Simulation summary

MoSi2-type Au2Al (I4/mmm) by HSE => theoretical E_gap 0.00 eV; vs expt.: Au2Al (phase not stated): band gap 0 eV (metallic, no gap)
strontium yttrium hydride SrY2H8 (P4/mmm, No. 123) by WC => theoretical E_gap 0.00 eV
tungsten carbide WC2 (R-3m, No. 166) by vdW-DF3-opt1 => theoretical E_gap 0.00 eV
WS2 (tungsten disulphide) (R-3m, No. 166) by r2SCAN+D3(BJ) => theoretical E_gap 0.00 eV; vs expt.: WS2 (2H, P63/mmc): band gap 1.4 eV (bulk, indirect)
PbHfO3 (Amm2) by GGA-PBEsol => theoretical E_gap 2.56 eV; vs expt.: PbHfO3 (perovskite, Pbam): band gap 3.4 eV (optical measurement)
Hf3Zr3GeBi2 (P-6, No. 174), superlattice, 1/1 stacking by GAM (remark: doubtful: it relaxed to a cell whose proportions differ from the given one's by over 8%) => theoretical E_gap 0.00 eV
ordered In0.5Ga0.5VO4 (P-1, No. 2), superlattice, 2/2 stacking by r2SCAN0 => theoretical E_gap 4.33 eV
ordered Rb0.5K0.5HSO3 (P1, No. 1), superlattice, 1/1 stacking by B3LYP => theoretical E_gap 6.77 eV
Y-Lu compound YLu (P-3m1, No. 164), superlattice, 4/4 stacking by HSE => theoretical E_gap 0.00 eV
Ni-Ga-Sn-Al compound Ni2GaSnAl (P2/c, No. 13), superlattice, 2/2 stacking by HSE12s => theoretical E_gap 0.00 eV
Sr-Co-Ga compound SrCo2Ga2 (Fddd, No. 70) by r²SCAN (remark: doubtful: the gap is so narrow that the bands may be crossed or inverted) => theoretical E_gap 0.06 eV
ordered Ba0.5Sr0.5Se0.25S0.25Te0.5 (Pm, No. 6), superlattice, 2/2 stacking by HSE => theoretical E_gap 2.39 eV
MoWCoNi (P4/nmm), 1 + 1 superlattice by HSE => theoretical E_gap 0.00 eV
ordered RuSi0.5Ge0.5 (R-3m, No. 166), superlattice, 4/4 stacking by GGA-PBEsol => theoretical E_gap 0.00 eV; vs expt.: RuSi0.5Ge0.5 (alloy, P213): band gap 0.2 eV (electrical transport)
MnFe6Pt (Pmm2) by PBEsol+DMFT => theoretical E_gap 0.00 eV
A-type lutetium(III) oxide (P-3m1, No. 164) by HSE => theoretical E_gap 5.60 eV; vs expt.: Lu2O3 (cubic, Ia-3): band gap 5.8 eV
Sc-Fe-Ru-Co compound Sc8FeRuCo2 (P422, No. 89), superlattice, 1/1 stacking by HSE => theoretical E_gap 0.00 eV
Sr-Co-Pd-Ga compound SrCoPdGa (Pmm2, No. 25), superlattice, 1/1 stacking by r²SCAN => theoretical E_gap 0.00 eV
Ti-Ga-Ru-Ir compound TiGaRuIr (P3m1, No. 156), superlattice, 3/3 stacking by HSE => theoretical E_gap 0.00 eV
Al2SbAs (Cmmm), 3 + 3 superlattice by PBEsol+D3(BJ) => theoretical E_gap 0.80 eV
scandium indium selenide ScInSe2 (R3m, No. 160) by HSE (remark: doubtful) => theoretical E_gap 0.25 eV
CrC (chromium monocarbide) (P63/mmc, No. 194) by GGA-PBEsol => theoretical E_gap 0.00 eV
ordered Sr0.5Ca0.5F2 (P4/nmm, No. 129), superlattice, 2/2 stacking by HSE => theoretical E_gap 9.04 eV
MnSeTe, 2D sheet, bilayer, parallel stacking, Se over Te by HSE03 => theoretical E_gap 0.00 eV